Computed values

formula & space group & system & method & remark & result & lab value \\
\hline
Ge3Si3N8 & P-6 & ε_[11-20] = -1%, uniaxial & GGA-PBEsol & - & total energy per atom referenced to zero strain 0.898 meV atom⁻¹; σ_uniaxial (tensile > 0) -2.456 GPa & - \\
ZrCl (zirconium(I) chloride) & R-3m & - & r²SCAN & doubtful: it includes the strain energy of another functional's geometry & ΔEf -1.5 eV atom⁻¹ & formation enthalpy -63 kcal/mol (single crystal, 298.15 K) \\
LaIr2Si2 & P4/nmm & ε_[001] = +1%, uniaxial & GGA-PBE & - & volume per atom 18 Å³ per atom & unstrained LaIr2Si2 (I4/mmm): volume 17.18 Å³/atom (diffraction) \\
Ga2AlP3 & I-4m2 & ε_biax = -2.4% in the (001) plane & GGA-PBE & - & volume per atom 20 Å³ per atom & - \\
TeSe5 & P1 & uniaxial strain ∥ [001]: -3%, transverse dimensions constant & GGA-PBEsol & - & total energy per atom referenced to zero strain 7.417 meV atom⁻¹; σ_uniaxial (tensile > 0) -3.201 GPa & - \\
Ge3Si5 & Cmm2 & ε_[010] = -1.6%, uniaxial & MACE-MPA-0 (machine-learned potential) & without LO-TO splitting & highest optical phonon frequency at Γ 409 cm^-1 & - \\
MoGeSi & I4mm & +2% biaxial strain in the (001) plane & DFT-LDA & doubtful & DOS within ~0.2 eV of EF 0.118 states/eV per atom & - \\
21R-carborundum & - & - & PET-OMAD-S (machine-learned potential) & - & total energy with respect to the P63mc structure (form 1) -0.61 meV atom⁻¹ & - \\
CdS & P63/mmc & - & GGA-PBEsol & - & bulk elastic modulus 82 GPa & CdS (P63mc): bulk modulus 59 GPa \\
ZrTi2N3 & P-3m1 & - & MACE-MPA-0 (machine-learned potential) & - & volume per atom 10 Å³ per atom & - \\
GaInAl2N4 & P4/mmm & under 8 GPa & HSE06@PBE & - & calculated lowest direct band-gap energy E_dir 3.872 eV & - \\
CuFCl & F-43m & - & PBE+U & - & net magnetization 0.3 Bohr magnetons per atom & - \\
zinc-blende SnGe & - & under 1.5 GPa & GGA-PBE & - & unit-cell parameter a 6.146 angstrom; ρ_calc 5.474 g cm⁻³; average nearest-neighbor distance ⟨dNN⟩ 2.661 angstrom; shortest center-to-vertex distance in the Sn coordination polyhedron 2.661 angstrom; maximum first-shell bond length around tin 2.661 angstrom; relative change in volume ΔV/V0 -3.082 % & - \\
WVO4 & P2_1/c & ferromagnetic (001) planes stacked antiferromagnetically & PBE+U & - & net magnetization 0.0 Bohr magnetons per atom & - \\
InCuO & P4_222 & - & MACE-MPA-0 (machine-learned potential) & - & frequency of the lowest Γ-point optical mode (negative values denote imaginary frequencies) -71.38 cm^-1 & - \\
Al3GaSb2As2 & Pmm2 & - & GGA-PBE & - & direction-averaged hole mass mh (harmonic mean) 0.151 m0 & - \\